{"formula": "A-type Gd2O3", "case": "under +1.8% shear between [11-20] and [1-100]", "xc": "DFT-PBEsol", "largest single-site spin moment (m_max) [μB]": 6.778, "E(ε) − E(0) [meV per atom]": 0.713, "shearing stress [GPa]": 0.906}
{"formula": "Ni3 S4 Zn1", "sg": "P-43m", "xc": "PET-OMat-S (machine-learned potential)", "mean atomic volume [Å³/atom]": 16.6}
{"formula": "CrB-type WB", "xc": "DFT (LDA)", "DOS near EF (about ±0.2 eV) [states/eV per atom]": 0.406, "avg. Fermi velocity vF [10⁵ m/s]": 6.486}
{"formula": "C8H6BrN3O2", "sg": "P-1", "experiment": "volume 11.27 Å³/atom (298 K, diffraction)", "xc": "PET-MAD-S 1.6+D3(BJ) (machine-learned potential)", "mean atomic volume [Å³/atom]": 10.8}
{"formula": "Cl3 V1", "case": "two-dimensional (2D) nanosheet", "xc": "DFT-r2SCAN", "average nearest-neighbor distance ⟨dNN⟩ [angstrom]": 2.384, "vertical height h between the lowest and highest atoms [angstrom]": 2.694, "cell parameter a [angstrom]": 6.046, "average distance from the V site to its 6 nearest neighbors [angstrom]": 2.384}
{"formula": "BaAl2Ga2O7", "sg": "P63/m", "xc": "HSE06+BSE", "refractive index at 589 nm including excitonic effects": 1.875}
{"formula": "Ga2 In2 N7 Sc3", "sg": "R3m", "xc": "MACE-MPA-0 (machine-learned potential)", "mean atomic volume [Å³/atom]": 11.4}
{"formula": "Li2 Mn1 Se4 Si1", "sg": "I-42m", "xc": "AK13", "me* [m0]": 1.33}
{"formula": "Cd1 Mg2 O6 Sn3", "sg": "Cm", "xc": "vdW-DF2", "formation energy per atom [eV/atom]": -1.84}
{"formula": "Cl2 F1 La1", "sg": "P63/mmc", "case": "(0001) in-plane biaxial strain of -0.8%", "xc": "LDA (VWN)", "calculated bandgap energy [eV]": 4.10}
{"formula": "wurtzite-stannite Cu2ZnSiSe4", "experiment": "band gap 2.2 eV (wurtz-stannite, indirect, E parallel to c, extrapolated to 0 K)", "xc": "PBEsol+D3", "calculated bandgap energy [eV]": 0.46}
{"formula": "Al4 Co1 Ni1 Rh2", "sg": "P4mm", "xc": "HSE12", "mean atomic volume [Å³/atom]": 12.5}
{"formula": "Se4 V2 Zn1", "sg": "C2/m", "xc": "DFT-PBEsol", "mean atomic volume [Å³/atom]": 17.8}
{"formula": "Be4 Se5 Te1 Zn2", "sg": "P3m1", "case": "ε_biax = +1% in the (0001) plane, all other strains zero", "xc": "PBEsol0", "calculated minimum vertical band gap [eV]": 3.430}
{"formula": "PdHBr6", "sg": "C2/m", "xc": "rMS-RPBEl", "remark": "doubtful: it includes the strain energy of another functional's geometry", "formation energy per atom [eV/atom]": 0.04}
{"formula": "Mn3 Pb1", "sg": "P63/mmc", "case": "at p = 2 GPa", "xc": "MS2", "DOS near EF (about ±0.2 eV) [states/eV per atom]": 0.872, "spin polarization near the Fermi level [%]": -57.92, "largest single-site spin moment (m_max) [μB]": 3.727}